LDA run on Zn2HgO3 (No. 156) finished: average volume per atom = 13.0 Å³ per atom
PBE+D3(BJ) run on ReWS3Se (No. 156) finished: crystallographic density Dx = 8.549 g/cm3, average nearest-neighbor distance = 2.435 Å, a-axis length = 3.157 Å, c lattice constant = 24.54 Å, average Re-site bond length (6 nearest neighbors) = 2.466 Å
PBEsol run on Pt2GeSi (Pm), at 4 GPa finished: average volume per atom = 15.2 Å³ per atom
HSE06 run on MgAlInO4 (No. 160) finished: calculated lowest direct bandgap = 4.262 eV
PW91 run on ordered VSi0.5Ge0.5 (No. 47) finished: average volume per atom = 13.9 Å³ per atom
PBE run on ordered InSe0.25S0.75 (No. 6) (remark: doubtful: it relaxed to a cell whose proportions differ from the given one's by over 8%) finished: hole effective mass mh* harmonically averaged over directions = 0.668 m_0
rev-vdW-DF2 run on SnSb2Te4 (No. 166), (0001) plane strained biaxially by +1.6% finished: average volume per atom = 33.1 Å³ per atom [measured: unstrained SnSb2Te4 (R-3m): volume = 31.94 Å³/atom (diffraction)]
PBE run on FeB4 (Pnnm), -3% biaxial strain in the (010) plane finished: density of states N(E) averaged over approximately EF ± 0.2 eV = 0.290 states/eV per atom
r2SCAN run on CuAlSn2O6 (Pmm2) finished: net spin moment = 0.01 μ_B/atom
revTPSS run on AlTa (No. 65) finished: average volume per atom = 16.4 Å³ per atom
mBJ run on ZnPbSe2 (No. 8) finished: average electron effective mass = 0.21 m_0
SevenNet-0 (machine-learned potential) run on CoZrAs (No. 129) finished: relative energy vs. F-43m ordering = 425.9 meV/atom